Simulation summary

GeSi5 (space group I-4m2) / PET-MAD-S 1.6 (machine-learned potential) / volume: 20.6 Å³ per atom
MgZnSi$_{2}$O$_{6}$ (space group R3, #146), -1.2% uniaxial strain parallel to [11-20] / DFT (PBEsol) / mean electron effective mass: 0.39 electron masses
Sc$_{2}$Ta$_{2}$Al$_{3}$ (space group P6/mmm, #191) / DFT (PBEsol) / density of states within about 0.2 eV of the Fermi level: 0.584 states/eV per atom
2H-SiC (space group P6$_{3}$mc, #186), -0.5% uniaxial strain parallel to [0001] / PET-OMAD-S (machine-learned potential) / lowest optical phonon at the zone centre (negative if imaginary): 256.0 cm⁻¹
Ta$_{4}$Nb$_{4}$SiCN$_{4}$ (space group C222, #21) / DFT (PBEsol) / lattice constant a: 6.307 Å / lattice constant b: 8.854 Å / lattice constant c: 6.409 Å / density: 11.06 g/cm³ / mean distance to the nearest neighbour: 2.138 Å / shortest distance from C to its first shell of neighbours: 2.095 Å
SnWO$_{5}$ (space group Pm, #6) / DFT (PBEsol) (remark: without LO-TO splitting) / highest zone-center phonon frequency: 877 cm⁻¹
SnGeO2 (space group P4/nmm), +1.5% biaxial strain in the (001) plane / rev-vdW-DF2 / lowest optical phonon at the zone centre (negative if imaginary): -73.73 cm⁻¹
Sn2ScTaO6 (space group Fm-3m), at 5 GPa / LAK / hole mass (harmonic mean over directions): 0.439 m_e
ZnSiO$_{3}$ (space group Ibam, #72) / r2SCAN meta-GGA (remark: doubtful: it includes the strain energy of another functional's geometry) / energy relative to the Cm structure: -261.6 meV/atom
VC (space group Fm-3m, #225), in the TiC lattice / DFT (PBE) / mean distance to the nearest neighbour: 2.168 Å / mean distance from the V site to its 6 nearest neighbours: 2.168 Å
AlTaO4 (space group P-4m2), at 4.5 GPa / DFT (PBEsol) (remark: doubtful) / mean electron effective mass: 0.80 electron masses
γ-CuBr (space group F-43m), +2% uniaxial strain along [111] / PET-OMAD-S (machine-learned potential) (remark: without LO-TO splitting) / highest zone-center phonon frequency: 145 cm⁻¹ [measured: unstrained CuBr (F-43m): highest zone-centre phonon 138 cm⁻¹ (single crystal, 80 K, Raman)]
Cs$_{2}$TaNbO$_{6}$ (space group P4/mmm, #123) / RPBE / mean electron effective mass: 0.41 electron masses
PdCoNi$_{6}$ (space group P4/mmm, #123) / SevenNet-l3i5 (machine-learned potential) / elastic constant C44: 99.21 GPa / Poisson's ratio (Hill average): 0.349 / longitudinal speed of sound in a polycrystal: 5.833 km/s / transverse speed of sound in a polycrystal: 2.812 km/s / elastic Debye temperature: 417.8 K
Y4As2Te3 (space group P-6m2) / DFT (PBEsol) / volume: 30.2 Å³ per atom
Lu$_{2}$YSc$_{3}$O$_{9}$ (space group P3m1, #156), -1.5% equibiaxial strain in (0001) / r2SCAN meta-GGA / strain normal to the (0001) plane: 1.736 %
CsGeBr$_{3}$ (space group Pm-3m, #221), in the CsSnBr$_{3}$ lattice / DFT (PBE) / theoretical band gap: 1.29 eV
Hf$_{4}$SeS$_{3}$Te$_{4}$, atomically thin sheet, under an in-plane biaxial strain of +1% / DFT (PBEsol) / mean distance to the nearest neighbour: 2.652 Å / height between the outermost atoms: 3.365 Å / shortest distance from Hf to its first shell of neighbours: 2.519 Å / longest distance from Hf to its first shell of neighbours: 2.884 Å
KLiTa$_{2}$O$_{6}$ (space group R3, #146), at a pressure of 3 GPa / HSE06@PBE / theoretical smallest direct gap: 4.818 eV
TiNb$_{4}$VN$_{6}$ (space group Pmm2, #25), at a pressure of 8 GPa / r2SCAN meta-GGA / density of states within about 0.4 eV of the Fermi level: 0.494 states/eV per atom
SnTiO$_{2}$Te (space group Pmm2, #25), at a pressure of 5 GPa / DFT (PBEsol) / lattice constant a: 3.811 Å / lattice constant b: 4.970 Å / lattice constant c: 4.629 Å / density: 6.177 g/cm³ / mean distance to the nearest neighbour: 2.184 Å / mean distance from the Te site to its 2 nearest neighbours: 2.737 Å
SnBr$_{4}$ (space group P2$_{1}$/c, #14), at a pressure of 2 GPa / r2SCAN+D3(BJ) / theoretical band gap: 2.72 eV
HfTiN$_{2}$ (space group P-6m2, #187), +1% uniaxial strain parallel to [1-100] / CHGNet 0.3.0 (machine-learned potential) / energy relative to the unstrained cell: 0.497 meV/atom / uniaxial stress, positive in tension: 1.511 GPa
CoRhNiAl3 (space group P4mm), on the lattice of IrRhNiAl3 / DFT (PBEsol) / mean distance to the nearest neighbour: 2.532 Å / mean distance from the Co site to its 14 nearest neighbours: 2.697 Å
MnFeCo$_{3}$Ni$_{3}$ (space group P4mm, #99) / rSCAN (remark: doubtful: it includes the strain energy of another functional's geometry) / formation energy: -0.09 eV per atom
SnGe$_{4}$STe$_{4}$ (space group R3m, #160), +0.8% equibiaxial strain in (0001) / rev-vdW-DF2 / volume: 27.3 Å³ per atom
Cu$_{2}$ZnSiTe$_{4}$ (space group I-42m, #121) / MACE-MPA-0 (machine-learned potential) / formation energy: -0.21 eV per atom
PtCd$_{2}$ (space group Fm-3m, #225) / DFT (PBE) / formation energy: -0.23 eV per atom
HfSSe (space group P3m1, #156) / SevenNet-l3i5+D3(BJ) (machine-learned potential) / volume: 23.0 Å³ per atom
Sn2CsAsBr2 (space group P-6m2, no. 187) / r2SCAN meta-GGA / elastic constant C44: 17.72 GPa / Poisson's ratio (Hill average): 0.322 / longitudinal speed of sound in a polycrystal: 3.054 km/s / transverse speed of sound in a polycrystal: 1.565 km/s / elastic Debye temperature: 161.4 K
Sc$_{5}$AlN$_{6}$ (space group C2/m, #12), +1% equibiaxial strain in (001) / DFT (PBE) / lattice constant a: 10.02 Å / lattice constant b: 4.514 Å / lattice constant c: 6.263 Å / density: 4.157 g/cm³ / mean distance to the nearest neighbour: 2.185 Å / shortest distance from Sc to its first shell of neighbours: 2.195 Å
NbMoS$_{3}$Se (space group P3m1, #156) / PBE+D3(BJ) (remark: doubtful) / density of states within about 0.4 eV of the Fermi level: 0.368 states/eV per atom